[PBEsol0+SOC] As₄Ga₃In₃Sb₂ (space group Pmm2), P dopant on a Sb site (P_Sb) (next to 4 In), substitution level 1/4: calculated largest spacing between adjacent energy levels near the Fermi level = 0.982 eV, calculated gap between the highest occupied and lowest unoccupied levels = 0.982 eV
[GGA-PBEsol] Al4AsSb3 (space group P3m1), neutral Sb-on-As antisite, 72-atom cell: calculated largest spacing between adjacent energy levels near the Fermi level = 0.356 eV, calculated gap between the highest occupied and lowest unoccupied levels = 0.356 eV
[OFR2] CuS₇SiY₃ (space group P6₃), Te dopant on a S site (Te_S) (site 1 of 3), substitution level 1/28: calculated largest spacing between adjacent energy levels near the Fermi level = 1.881 eV, calculated gap between the highest occupied and lowest unoccupied levels = 1.881 eV
[LDA] GaAl2PSb2 (space group Cm), Se substituting for P, 1 in 6: calculated largest spacing between adjacent energy levels near the Fermi level = 0.635 eV, calculated gap between the highest occupied and lowest unoccupied levels = 0.000 eV
[r2SCAN+rVV10] MnO₄Pd (space group C2/m), neutral vacancy on the O sublattice (V_O) (next to 2 Mn and 1 Pd), periodic cell with 36 atoms (remark: not the ground state): calculated largest spacing between adjacent energy levels near the Fermi level = 0.927 eV, calculated gap between the highest occupied and lowest unoccupied levels = 0.927 eV
[HSE] cubic O₃SrTi (space group Pm3̄m): calculated largest spacing between adjacent energy levels near the Fermi level = 3.344 eV, calculated gap between the highest occupied and lowest unoccupied levels = 3.344 eV [observed: band gap 3.3 eV (perovskite)]
[HSE] GeIrSe (space group P1̄): calculated largest spacing between adjacent energy levels near the Fermi level = 1.441 eV, calculated gap between the highest occupied and lowest unoccupied levels = 1.441 eV
[HSE] tetragonal BaO₃Ti (space group P4mm), S dopant on an O site (S_O) (next to 1 Ti), 16.7% S substitution (remark: doubtful: the cell's symmetry or starting geometry may have kept it from a lower structure): calculated largest spacing between adjacent energy levels near the Fermi level = 1.361 eV, calculated gap between the highest occupied and lowest unoccupied levels = 1.361 eV [observed: undoped BaO3Ti (P4mm): band gap 3.1 eV (powder, diffuse reflectance)]
[HSE] ZrSiO4 (space group I41/amd): calculated largest spacing between adjacent energy levels near the Fermi level = 6.470 eV, calculated gap between the highest occupied and lowest unoccupied levels = 6.470 eV [observed: band gap 7.1 eV (estimate from synchrotron-excited luminescence spectra)]
[r²SCAN] Li2MgZnN2 (space group R3m), neutral Zn-on-N antisite (next to 4 Li, 3 Mg and 1 Zn), 24-atom cell (remark: doubtful): calculated largest spacing between adjacent energy levels near the Fermi level = 0.853 eV
[HSE] Al3NP2 (space group P63mc), neutral Al vacancy (next to 4 P), 48-atom cell (remark: doubtful: the moment doesn't fit the electron count, so bands are partly filled on this k-mesh): calculated largest spacing between adjacent energy levels near the Fermi level = 0.435 eV, calculated gap between the highest occupied and lowest unoccupied levels = 0.000 eV, net spin magnetization integrated over the cell = 0.501 Bohr magnetons, largest local magnetic moment (spin contribution) = 0.047 Bohr magnetons
[HSE] AsB₃P₂ (space group Pmm2): calculated largest spacing between adjacent energy levels near the Fermi level = 1.816 eV, calculated gap between the highest occupied and lowest unoccupied levels = 1.816 eV
[HSE] F₆PbRb₂Sn (space group R3), Cl dopant on a F site (Cl_F) (next to 1 Sn), substitution level 1/24: calculated largest spacing between adjacent energy levels near the Fermi level = 4.721 eV, calculated gap between the highest occupied and lowest unoccupied levels = 4.721 eV
[RS-DDH] RbSbTe₂ (space group R3̄m): calculated largest spacing between adjacent energy levels near the Fermi level = 1.132 eV, calculated gap between the highest occupied and lowest unoccupied levels = 1.132 eV
[rVV10] Cl₂La₂Pb (space group P3̄m1), neutral Cl self-interstitial (Clᵢ), periodic cell with 30 atoms (remark: doubtful): calculated largest spacing between adjacent energy levels near the Fermi level = 0.371 eV
[r²SCAN] FeO₄P (space group P1̄): calculated largest spacing between adjacent energy levels near the Fermi level = 2.150 eV, calculated gap between the highest occupied and lowest unoccupied levels = 2.150 eV